DFT results

- rhombohedral Sr8SnPbO12 (space group R-3), +2% uniaxial deformation along [11-20]: DFT-HSE06 theoretical electronic band gap 3.70 eV
- tetragonal CaNi2Sb2 (space group I4/mmm): DFT-HSE06 theoretical electronic band gap 0.00 eV
- rhombohedral In7NAs6 (space group R3m), biaxially strained by +1.6% in the (0001) plane: N12 theoretical electronic band gap 0.00 eV
- LaNiO6Br (space group P312), on the lattice of LaNiO6I: LDA+U theoretical electronic band gap 1.17 eV
- tetragonal Sc5GeTe4 (space group I4/m), sheared by +4.5% between the [100] and [001] axes: OFR2 theoretical electronic band gap 0.00 eV
- Cu2Sb-type manganese aluminum germanide (space group P4/nmm), -0.5% uniaxial deformation along [100]: DFT-HSE06 theoretical electronic band gap 0.00 eV; vs measured: unstrained MnAlGe (P4/nmm): band gap 0 eV (metallic, no gap)
- monoclinic Ca2AgBiS4 (space group P2/m): sX-LDA theoretical electronic band gap 1.88 eV
- rhombohedral COTe (space group R3m): SCAN0 theoretical electronic band gap 4.84 eV
- monoclinic Ba2Sr4N3H3 (space group C2/m), biaxially strained by +1.5% in the (010) plane: HSE03 theoretical electronic band gap 2.41 eV
- rhombohedral SiBr3 (hexabromodisilane) (space group R-3): r2SCAN+D3(BJ) theoretical electronic band gap 4.62 eV
- trigonal BaPb2Te3 (space group P-3m1), under biaxial strain of +1% in the (0001) plane, other dimensions fixed: DD-r2SCANH theoretical electronic band gap 1.84 eV
- tetragonal Pd4SnSb (space group P4mm): DFT-r2SCAN theoretical electronic band gap 0.00 eV
- orthorhombic Cs2Au2HfSe4 (space group C222): DFT-HSE06 theoretical electronic band gap 1.86 eV
- PbGeS2 (space group P4/mmm): DFT-PBEsol theoretical electronic band gap 0.00 eV
- Mn5Co6Ge (space group Immm), +2% uniaxial strain along [001], other dimensions held: DFT-PBEsol theoretical electronic band gap 0.00 eV
- C38H22 (space group P21/c), at 2 GPa: HSE06+D3(BJ) (remark: doubtful: the cell isn't fully relaxed) theoretical electronic band gap 1.78 eV